As measured, NaO3Br (P213) has a formation enthalpy of -342.7 kJ/mol, or -0.7104 eV/atom (single crystal).
Q: What does SevenNet-l3i5 (machine-learned potential) give for NaO₃Br (P2₁3, #198)?
A: The ΔHf is -0.61 eV/atom.

Q: What does SevenNet-l3i5 (machine-learned potential) give for Nb₂LiKO₆ (R32, #155)?
A: The ΔHf is -2.38 eV/atom.

Q: What does LDA give for La2FeAlO6 (P4/mmm) (remark: doubtful: it includes the strain energy of another functional's geometry)?
A: The ΔHf is -3.17 eV/atom.

Task: estimate the LAK result for Ag₂YB₂C (I4/mmm, #139) (remark: doubtful: it includes the strain energy of another functional's geometry).
Answer: ΔHf 0.03 eV/atom

Task: estimate the PBE+U result for Ca2MnGaF9 (P21).
Answer: ΔHf -3.50 eV/atom

Task: estimate the revTPSS result for Ta3Mo3Al2C4 (P3m1) (remark: doubtful: it includes the strain energy of another functional's geometry).
Answer: ΔHf -0.46 eV/atom

Q: What does PET-OMAD-S (machine-learned potential) give for Ba2N (R-3m) (remark: doubtful: it includes the strain energy of another functional's geometry)?
A: The ΔHf is -0.50 eV/atom.

In the lab, Pt3Sn (Pm-3m) shows a formation enthalpy of -200.8 kJ/mol (298 K, direct calorimetry).
Q: What does PET-OMat-S (machine-learned potential) give for L12 Pt₃Sn?
A: The ΔHf is -0.38 eV/atom.

Task: estimate the LDA result for MoWTe4 (P-6m2) (remark: doubtful: it includes the strain energy of another functional's geometry).
Answer: ΔHf -0.19 eV/atom

Q: What does SevenNet-0 (machine-learned potential) give for TiNiSi (P-62m)?
A: The ΔHf is -0.80 eV/atom.

Task: estimate the LDA result for Pt₃Hf₂S₂Se₈ (P3̄m1, #164) (remark: doubtful: it includes the strain energy of another functional's geometry).
Answer: ΔHf -0.84 eV/atom

Task: estimate the PET-OMAD-S (machine-learned potential) result for an atomically thin sheet of Sn₂Se₃Te.
Answer: ΔHf -0.26 eV/atom

Q: What does PBEsol give for Ni3TlTe3 (P63/m)?
A: The ΔHf is -0.18 eV/atom.

Task: estimate the rev-vdW-DF2 result for MoSeTe (P6̄m2, #187).
Answer: ΔHf -0.42 eV/atom

Task: estimate the WC result for Pb2BiNbO6 (P4/mmm) (remark: doubtful: it includes the strain energy of another functional's geometry).
Answer: ΔHf -1.48 eV/atom

Q: What does PBEsol give for NbRuBa₂O₆ (P4/mmm, #123)?
A: The ΔHf is -2.54 eV/atom.

Task: estimate the PET-OMat-S (machine-learned potential) result for Al₂GaSb₂As (P3m1, #156).
Answer: ΔHf -0.22 eV/atom

Task: estimate the PBEsol+D3 result for CuRbH₂O₂ (C2, #5) (remark: doubtful: it includes the strain energy of another functional's geometry).
Answer: ΔHf -0.97 eV/atom

Q: What does PBE give for RuPdSi2 (Pmn21)?
A: The ΔHf is -0.61 eV/atom.

Q: What does PBE give for Ni2Ga3Ge (Fd-3m)?
A: The ΔHf is -0.13 eV/atom.

Q: What does LDA give for MgGeO₂ (Cm, #8) (remark: doubtful: it includes the strain energy of another functional's geometry)?
A: The ΔHf is -2.10 eV/atom.

Task: estimate the PBE result for Ti₃Se₄Te₂ (P3̄m1, #164) (remark: doubtful: it includes the strain energy of another functional's geometry).
Answer: ΔHf -0.99 eV/atom

Task: estimate the PBEsol result for Pb₆S₅Se (P6̄m2, #187).
Answer: ΔHf -0.46 eV/atom

Task: estimate the PET-OMAD-S (machine-learned potential) result for CuW₃Ti₂ (C2, #5).
Answer: ΔHf 0.21 eV/atom

Task: estimate the r2SCAN result for ScAlO3 (R-3c).
Answer: ΔHf -3.48 eV/atom

Task: estimate the PBEsol result for CaPbHf2O6 (Pmm2).
Answer: ΔHf -2.93 eV/atom

Experimentally, TiAs (P63/mmc) has a formation enthalpy of -149.7 kJ/mol.
Q: What does LDA give for TiAs (Fm3̄m, #225) (remark: doubtful: it includes the strain energy of another functional's geometry)?
A: The ΔHf is -0.90 eV/atom.

Task: estimate the PBE+D3(BJ) result for AgSbOSe (P3m1, #156) (remark: doubtful: it includes the strain energy of another functional's geometry).
Answer: ΔHf -0.12 eV/atom

Q: What does LDA give for TiZrPb₂O₆ (Pmm2, #25)?
A: The ΔHf is -2.65 eV/atom.

As measured, LiCl (Fm-3m) has a formation enthalpy of -408.3 kJ/mol (at 298 K).
Q: What does PET-OMAD-S (machine-learned potential) give for wurtzite LiCl?
A: The ΔHf is -1.86 eV/atom.

Q: What does rev-vdW-DF2 give for HgPbSSe (R3m, #160)?
A: The ΔHf is -0.22 eV/atom.

Q: What does r2SCAN give for CdGePb2O4 (I4mm) (remark: doubtful: it includes the strain energy of another functional's geometry)?
A: The ΔHf is -1.10 eV/atom.